DFT results

## BaSn3S4 (space group Pm)
HSE06+D3 results
calculated direct gap Eg^dir: 1.16 eV
density ρ: 5.16 g/cm3
formation energy with respect to competing phases: 42 meV per atom

## strontium scandium oxide Sr2Sc2O5 (space group Ima2)
HSE06 results
calculated direct gap Eg^dir: 4.73 eV

## BaGeTeO6 (space group P312)
HSE06 results
calculated direct gap Eg^dir: 5.19 eV
calculated band gap including spin-orbit coupling: 5.02 eV

## mercury zinc sulfide HgZn3S4 (space group P-43m)
HSE06 results
calculated direct gap Eg^dir: 2.44 eV
calculated band gap including spin-orbit coupling: 2.41 eV

## magnesium zinc sulfide MgZnS2 (space group I-42d)
HSE06 results
calculated direct gap Eg^dir: 3.95 eV

## platinum sulfide PtS (space group P42/m)
HSE06 results
calculated direct gap Eg^dir: 1.38 eV
experimental value: PtS (P42/mmc): band gap 0.64 eV (thermal gap)

## wurtzite CoO (space group P63mc)
HSE06 results
calculated direct gap Eg^dir: 2.22 eV
density ρ: 5.22 g/cm3
formation energy with respect to competing phases: -128 meV per atom
experimental value: CoO (cubic, Fm-3m): density 6.43 g/cm³

## AgC6F5 (space group Cmcm)
HSE06 results
calculated direct gap Eg^dir: 4.53 eV
calculated band gap including spin-orbit coupling: 3.99 eV

## magnesium beryllium telluride MgBeTe2 (space group I-42d)
HSE06 results
calculated direct gap Eg^dir: 2.89 eV
calculated band gap including spin-orbit coupling: 2.61 eV

## barium strontium niobium oxide Ba3SrNb2O9 (space group P63/mmc)
HSE06 results
calculated direct gap Eg^dir: 4.96 eV

## strontium phosphide Sr5P8 (space group C2/m)
HSE06 results
calculated direct gap Eg^dir: 1.93 eV
calculated band gap including spin-orbit coupling: 1.83 eV

## CaRh2O4 (space group Pnma)
HSE06 results
calculated direct gap Eg^dir: 2.80 eV
density ρ: 6.87 g/cm3

## pyrite RuS2
HSE06+D3 results
calculated direct gap Eg^dir: 2.37 eV
calculated band gap including spin-orbit coupling: 1.85 eV
density ρ: 6.44 g/cm3
formation energy with respect to competing phases: -641 meV per atom
experimental value: smallest direct gap 1.85 eV, band gap 1.25 eV (pyrite, n-type), density 6.248 g/cm³ (pyrite, 298 K, X-ray diffraction)

## barium lanthanum gallium oxide Ba6La2Ga4O15 (space group Cc)
HSE06 results
calculated direct gap Eg^dir: 5.20 eV

## Sb2Te2S (space group R-3m)
HSE06+D3 results
calculated direct gap Eg^dir: 0.14 eV
calculated band gap including spin-orbit coupling: 0.26 eV
density ρ: 6.40 g/cm3
formation energy with respect to competing phases: 3 meV per atom

## MgTe (space group F-43m)
HSE06 results
calculated direct gap Eg^dir: 3.26 eV
experimental value: band gap 3.67 eV (2 K)